Computed values

rhombohedral Sb2SSeTe (R3m) ((0001) in-plane biaxial strain of -2.25%) was studied in PBE+D3(BJ), where its volume equals 26.3 Å³ per atom.
Within SevenNet-0 (machine-learned potential), rhombohedral Zn3InAlO6 (R3m) is found to have a volume of 12.4 Å³ per atom.
orthorhombic Mg3SnSe2Te2 (Pmmm) (uniaxial [001] strain of +2.25%) was studied in DFT-PBE, where its volume equals 26.5 Å³ per atom.
Within MACE-MPA-0 (machine-learned potential), γ′-trinickel aluminide (uniaxial [001] strain of +1.6%) is found to have a volume of 11.3 Å³ per atom.
Within DFT (r2SCAN), cubic Mg4Cl5F3 (P-43m) is found to have a volume of 16.9 Å³ per atom.
cubic zirconium(IV) silicate (F-43m) was studied in MACE-MPA-0 (machine-learned potential), where its volume equals 24.1 Å³ per atom. Experimentally, ZrSiO4 (I41/amd) has a volume of 10.91 Å³/atom (diffraction).
Sn2Ge3Si3 (P3m1) was studied in DFT-PBEsol, where its volume equals 24.4 Å³ per atom.
monoclinic ordered Zr0.5Ti0.5Se2 (P2/m) was studied in PBE+D3(BJ), where its volume equals 22.4 Å³ per atom. In the lab, it shows a volume of 23.13 Å³/atom (diffraction).